DFT results

La2Se3 (C2/m) was studied in ωB97X, where its calculated smallest direct gap equals 6.986 eV. Experimentally, La2Se3 (I-43d) has a band gap of 2.3 eV.
La4Ge2Br3Cl (Cm) was studied in PET-MAD-S 1.6+D3(BJ) (machine-learned potential) (remark: without LO-TO splitting), where its top optical phonon equals 181 cm⁻¹.
Hf2SnSiO8 (Cmmm) was studied in GW (G0W0@r2SCAN), where its calculated band gap equals 4.0 eV.
Within rigid-ion Morse (force field), Sr2GeO4 (Ama2) (-2% biaxial strain parallel to (010)) is found to have a volume of 16 Å³ per atom.
Within optB88-vdW, B11 AgTi (+2.4% axial strain in the [110] direction) (remark: without LO-TO splitting) is found to have a top optical phonon of 295 cm⁻¹.
Within PBEsol, ZnLi2SiS2Te2 (C2) is found to have a transverse speed of sound in a polycrystal of 2.077 km/s and an elastic Debye temperature of 244.1 K.
CaMnSi2O6 (R-3) (-1% uniaxial strain along [11-20]) was studied in r2SCAN, where its largest spin moment on one atom equals 4.432 μB, its energy relative to the unstrained cell equals 0.453 meV/atom and its uniaxial stress, positive in tension equals -1.125 GPa.
Within LDA, M-type TaLuO4 (C2/c) is found to have a volume of 11 Å³ per atom. In the lab, TaLuO4 (P2/c) shows a volume of 11.92 Å³/atom (diffraction).
Within HSE06, Cu2Pt3Mo (P4/mmm) is found to have a density of states within about 0.2 eV of the Fermi level of 0.468 states/eV per atom.
NaCaAt3 (P63/mmc) (at 3 GPa) was studied in HSEsol, where its calculated smallest direct gap equals 2.227 eV.
Within r2SCAN, Y4CNS2 (P2/m) is found to have a resistivity at 300 K of 21 μΩ cm.
Within PBEsol, AlCdLiTe3 (Cm) (remark: doubtful) is found to have a hole mass (harmonic mean over directions) of 0.382 m_e.
CdBeSe2 (Pmn2_1) was studied in HSE06, where its lattice constant a equals 3.920 Å, its lattice constant b equals 8.083 Å, its lattice constant c equals 5.615 Å, its density equals 5.216 g/cm³ and its mean distance to the nearest neighbour equals 2.324 Å.
Within PBEsol+D3, Cs4AuCuAs2 (C2/m) (at 4 GPa) is found to have a calculated band gap of 0.6 eV.
Within HSE06, Ca2TaN3 (C2/c) is found to have an energy of formation of -1.3 eV per atom.
Li2HgSiSe2Te2 (Fmm2) was studied in r2SCAN, where its energy of formation equals -0.7 eV per atom.
Zr2CSb (P6_3/mmc) was studied in MACE-MPA-0 (machine-learned potential), where its volume equals 18 Å³ per atom.
Within PBEsol, Pd4Zr3Sb4 (I-42m) is found to have a lowest optical phonon at the zone centre (negative if imaginary) of 92.93 cm⁻¹.
Within PBEsol+U, wurtzite ZnO (-2% biaxial strain parallel to (10-10)) (remark: without LO-TO splitting) is found to have a top optical phonon of 565 cm⁻¹. In experiments on ZnO (P63mc), the highest zone-centre phonon is 552 cm⁻¹ (the silent B1 mode, at 10 K, by inelastic neutron scattering, on a single crystal).
Within rVV10, TaVN (P-3m1) is found to have a calculated band gap of 0.0 eV.
TaBiBa2O6 (C2/m) was studied in HSEsol, where its calculated smallest direct gap equals 3.535 eV. Measurements on TaBiBa2O6 (R-3) find a band gap of 3.2 eV (film, 40 nm, optical absorption).
AuBiTe2 (R-3m) was studied in BLYP (remark: doubtful), where its hole mass (harmonic mean over directions) equals 0.716 m_e.
Within HSE06, In5As4Sb (I-4) is found to have a calculated smallest direct gap of 0.310 eV and a hole mass (harmonic mean over directions) of 0.051 m_e.
Be2MgSe3 (Cc) (in the MgBe2S3 lattice) was studied in r2SCAN, where its mean distance to the nearest neighbour equals 2.173 Å and its mean distance from the Se site to its first shell of neighbours equals 2.170 Å.